First-principles data

With HSE06@PBE, we obtain for GaAlN2 (Cm) (-1.2% equibiaxial strain in (001)) a theoretical min. direct gap of 4.107 eV.

With GLLB-SC, we obtain for baddeleyite-type NbNO (P2_1/c) a theoretical min. direct gap of 3.321 eV. In the lab, NbNO (P21/c) shows a band gap of 2.1 eV (film).

Calculations on NbFeSb half-Heusler (+6.75% shear, axes [001] and [110]) with PBEsol+U yield a theoretical min. direct gap of 1.209 eV.

Calculations on HfGeTiO6 (P3m1) (lattice fixed to that of HfZrTiO6) with LDA yield a theoretical min. direct gap of 1.504 eV.

With HSE06@PBE, we obtain for trigonal K2GeF6 a theoretical min. direct gap of 8.477 eV.

Calculations on wurtzite InSb (at 0.5 gigapascals) with PBE0 (remark: doubtful: the run may have ended in a false, metastable or unconverged electronic or spin state) yield a theoretical min. direct gap of 0.595 eV. Experimentally, InSb (zincblende, F-43m) at ambient pressure has a band gap of 0.17 eV (300 K).

Calculations on Sc3GaN4 (Pm) (lattice fixed to that of In3GaN4) with HSE06 yield a theoretical min. direct gap of 3.778 eV.

Calculations on a 2D slab of Ge4S3Se (lattice fixed to that of Sn4S3Se) with HSE06 yield a theoretical min. direct gap of 1.917 eV.